{"compound": "Sn3GeSi2N8", "space_group": "Pm, No. 6", "system": "(001) plane strained biaxially by -2.4%", "method": "MACE-MPA-0 (machine-learned potential)", "atomic volume [Å³ per atom]": 13.4}
{"compound": "Ga2PAs", "space_group": "Pmn2_1, No. 31", "system": "(001) plane strained biaxially by +2%", "method": "r²SCAN", "hole effective mass (harmonic mean over directions) [m_0]": 0.170, "strain energy Es [meV/atom]": 6.996, "average in-plane stress (tensile positive) [GPa]": 2.553}
{"compound": "L12 Fe3Ni", "system": "with the lattice vectors of Fe3Pt", "method": "PW91", "remark": "doubtful: the cells may be in different spin or electronic states, so their differences needn't come from the stated change", "net magnetic moment μ [Bohr magnetons per atom]": 2.04}
{"compound": "Co6PtNi", "space_group": "P-6m2, No. 187", "method": "SevenNet-l3i5 (machine-learned potential)", "formation enthalpy [eV atom⁻¹]": -0.02}
{"compound": "beta-Y2Si2O7", "system": "(100) plane strained biaxially by +0.75%", "method": "PET-OMat-S (machine-learned potential)", "atomic volume [Å³ per atom]": 13.4, "experimental value": "unstrained Y2Si2O7 (C2/m): volume = 12.91 Å³/atom (100 K, diffraction)"}
{"compound": "ZnSiN2", "space_group": "R3m, No. 160", "method": "PBE+D3", "hole effective mass (harmonic mean over directions) [m_0]": 0.559, "Voigt–Reuss–Hill shear modulus [GPa]": 88.33, "Young's modulus E in the Hill approximation [GPa]": 225.6, "elastic stiffness c11 [GPa]": 310.8, "elastic stiffness c12 [GPa]": 107.2}
{"compound": "1T-VTe2", "method": "PBEsol", "ρ [g cm⁻³]": 7.165, "mean nearest-neighbour (NN) spacing [Å]": 2.666, "lattice parameter along the a axis [Å]": 3.558, "cell length c [Å]": 6.471, "average of the 6 shortest interatomic distances from the V site [Å]": 2.666, "experimental value": "a = 3.689, c = 6.405 Å (CdI2 type)"}
{"compound": "Si-XII", "system": "+1% equibiaxial strain in (0001), other strain components zero", "method": "PBEsol", "mean nearest-neighbour (NN) spacing [Å]": 2.369, "minimum first-shell coordination distance d_min of Si [Å]": 2.365, "maximum distance from Si to its first-shell neighbors [Å]": 2.424}
{"compound": "CaTiO3", "space_group": "P4mm", "method": "r2SCAN+rVV10", "remark": "doubtful: it relaxed to a cell whose proportions differ from the given one's by over 8%", "atomic volume [Å³ per atom]": 11.6, "experimental value": "CaTiO3 (Pnma): volume = 11.18 Å³/atom (298 K, diffraction)"}
{"compound": "Pd", "space_group": "Fm-3m", "method": "PBEsol", "electronic density of states near the Fermi level (within about 0.2 eV) [states/eV per atom]": 2.121, "⟨vF⟩ [10⁵ m/s]": 2.953, "Voigt–Reuss–Hill shear modulus [GPa]": 53.05, "Young's modulus E in the Hill approximation [GPa]": 146.4, "elastic stiffness c11 [GPa]": 244.9, "elastic stiffness c12 [GPa]": 182.8, "experimental value": "shear modulus = 48.3 GPa, Young's modulus = 112 GPa (fcc, 298 K), C11 = 224 GPa (single crystal, 298 K), C12 = 176.04 GPa (fcc, single crystal, 300 K, adiabatic)"}
{"compound": "AgGaS2", "space_group": "Pmn2_1, No. 31", "system": "with the lattice vectors of InGaS2", "method": "PET-MAD-S 1.6 (machine-learned potential)", "maximum phonon frequency at Γ (simulation cell) [cm-1]": 436.1}
{"compound": "Zr3HfO8", "space_group": "P4/mmm, No. 123", "system": "pressure: 4.5 GPa", "method": "PBE+rVV10L", "remark": "doubtful", "hole effective mass (harmonic mean over directions) [m_0]": 0.710}
{"compound": "PtPd2NiSi2", "space_group": "P-4m2", "system": "-1.5% biaxial strain in the (100) plane", "method": "PBEsol", "atomic volume [Å³ per atom]": 14.3}
{"compound": "CdCl2-type NiCl2", "space_group": "R-3m, No. 166", "system": "pressure: 4.5 GPa", "method": "PBE+D3(BJ)", "atomic volume [Å³ per atom]": 17.5, "experimental value": "NiCl2 (R-3m) at ambient pressure: volume = 20.31 Å³/atom (diffraction)"}
{"compound": "MgSiO3", "space_group": "Imm2, No. 44", "method": "PBEsol", "remark": "doubtful", "hole effective mass (harmonic mean over directions) [m_0]": 1.275}
{"compound": "luzonite-type InGa3P4", "method": "RPBE", "calculated bandgap energy [eV]": 1.36}